monoclinic copper indium aluminum oxide Cu3In2AlO6 in C2/m, No. 12
functional: PBE
remark: doubtful: it includes the strain energy of another functional's geometry
E_f: -1.4 eV per atom

LuScTa2Se8 in Cm
functional: PBE
E_f: -0.9 eV per atom

tetragonal strontium scandium niobium oxide Sr2ScNbO6 in P4/mmm, No. 123
functional: PBE
E_f: -3.1 eV per atom

GeSiC2 in R3m
functional: PBEsol
E_f: 0.1 eV per atom

tetragonal NbWFe2Ga4Ge4 in I-42m, No. 121
functional: LDA
remark: not the ground state
E_f: -0.1 eV per atom

monoclinic BAlAsSb in Pm, No. 6
functional: PBE
E_f: 0.2 eV per atom

triclinic copper manganese molybdenum oxide CuMnMo2O8 in P-1, No. 2
functional: PBE+U
E_f: -1.9 eV per atom

tetragonal chromium molybdenum oxide CrMoO6 in P4/mmm, No. 123
functional: PBE
E_f: -1.5 eV per atom

MgCo2O3 in Imm2
functional: PBEsol
remark: not the ground state
E_f: -1.3 eV per atom

Ti2V in P-6m2
functional: r²SCAN
remark: doubtful: it includes the strain energy of another functional's geometry
E_f: 0.1 eV per atom

monoclinic platinum palladium nickel silicide PtPdNi2Si4 in Pm, No. 6
functional: PBEsol
remark: doubtful: it includes the strain energy of another functional's geometry
E_f: -0.6 eV per atom

trigonal Zr2Te2SeS in P3m1, No. 156
functional: PBE+D3(BJ)
E_f: -1.2 eV per atom

tetragonal LaNbO4 (lanthanum niobate) in P-4m2, No. 115
functional: r²SCAN
remark: doubtful: it includes the strain energy of another functional's geometry
E_f: -3.0 eV per atom

tetragonal Ca2MnIn8 intermetallic in P4/mmm, No. 123
functional: PBE
E_f: -0.2 eV per atom

cubic CdIn intermetallic in Pm-3m, No. 221
functional: PET-OMAD-S (machine-learned potential)
E_f: 0.0 eV per atom

SnCd5O6 in P31m
functional: MACE-MPA-0 (machine-learned potential)
E_f: -1.2 eV per atom

cubic NiHf2 intermetallic in Fm-3m, No. 225
functional: MACE-MPA-0 (machine-learned potential)
E_f: 0.0 eV per atom

trigonal ordered Sn0.5Ge0.5 in P-3m1, No. 164
functional: PET-MAD-S 1.6 (machine-learned potential)
E_f: 0.1 eV per atom

orthorhombic barium iron fluoride Ba2FeF6 in Cmce, No. 64
functional: PBE+U
E_f: -3.7 eV per atom

rhombohedral HgCd4S3Se2 in R3m, No. 160
functional: r²SCAN
remark: doubtful: it includes the strain energy of another functional's geometry
E_f: -0.7 eV per atom

Nb2AsP in Imm2
functional: PBE
E_f: -0.9 eV per atom

orthorhombic Pb2SnS2Se in Imm2, No. 44
functional: r²SCAN
E_f: -0.6 eV per atom

monoclinic SiO2 (silica) in Cc, No. 9
functional: r²SCAN
remark: doubtful: it includes the strain energy of another functional's geometry
E_f: -3.0 eV per atom
observed: formation enthalpy -907.4 kJ/mol (298.15 K, assessed thermochemical data)

Sc3NbN4 in Pm-3m
functional: PBE
E_f: -1.8 eV per atom

orthorhombic Cs2TiPAs in Immm, No. 71
functional: SevenNet-l3i5 (machine-learned potential)
E_f: -0.4 eV per atom

trigonal lead cadmium tin hydride PbCdSnH2 in P3m1, No. 156
functional: MACE-MPA-0 (machine-learned potential)
E_f: 0.2 eV per atom

trigonal yttrium scandium indium nitride YScInN3 in P-3m1, No. 164, P-3m1 order with 33% unlike pairs
functional: LAK
remark: doubtful: it includes the strain energy of another functional's geometry
E_f: -1.3 eV per atom

monoclinic terbium nickel boride TbNi2B2 in C2/c, No. 15
functional: PBE
E_f: -0.6 eV per atom

HfNb2MoN4 in P2/m
functional: PW91
remark: doubtful: it includes the strain energy of another functional's geometry
E_f: -1.0 eV per atom

trigonal tantalum niobium carbide TaNb2C3 in P-3m1, No. 164
functional: PBEsol
E_f: -0.7 eV per atom

tetragonal WCrCN in I-4m2, No. 119
functional: LAK
remark: doubtful: it includes the strain energy of another functional's geometry
E_f: 0.0 eV per atom

CdMg4S3Se2 in R3m
functional: PET-MAD-S 1.6 (machine-learned potential)
E_f: -1.4 eV per atom